[GGA-PBEsol] TaSbO5 (I4mm), at 5 GPa: volume = 17.8 Å³/atom
[DFT-LDA] tetragonal Sc2YN3 (I4/mmm): volume = 12.0 Å³/atom
[GGA-PBEsol] hexagonal GeSiO4 (P-6m2): volume = 18.9 Å³/atom
[PET-OMat-S+D3(BJ) (machine-learned potential)] B4N3P (P-6m2): volume = 10.7 Å³/atom
[MACE-MPA-0 (machine-learned potential)] tetragonal Li2MnF6 (P42/mnm), -0.8% biaxial strain in the (001) plane: volume = 10.8 Å³/atom; vs measured: unstrained Li2MnF6 (P-3m1): volume = 10.44 Å³/atom (diffraction)
[DFT-LDA] monoclinic SnGe2O6 (C2), +1% biaxial strain in the (010) plane (remark: doubtful: it relaxed to a cell whose proportions differ from the given one's by over 8%): volume = 13.3 Å³/atom
[GGA-PBEsol] LiZnPS4 (I-4), at 2 GPa: volume = 19.7 Å³/atom; vs measured: LiZnPS4 (I-4) at ambient pressure: volume = 20.96 Å³/atom (diffraction)
[MACE-MPA-0 (machine-learned potential)] rhombohedral Zn2PI (R-3m): volume = 21.9 Å³/atom
[MACE-MPA-0 (machine-learned potential)] monoclinic Fe2RhPtB4 (Pm): volume = 9.3 Å³/atom
[GGA-PBEsol] Ga5AlP6 (Cm): volume = 20.1 Å³/atom
[rSCAN] tetragonal Al2AsP (P-4m2): volume = 21.6 Å³/atom
[EAM (force field)] tetragonal Co2Cu (I4/mcm): volume = 12.1 Å³/atom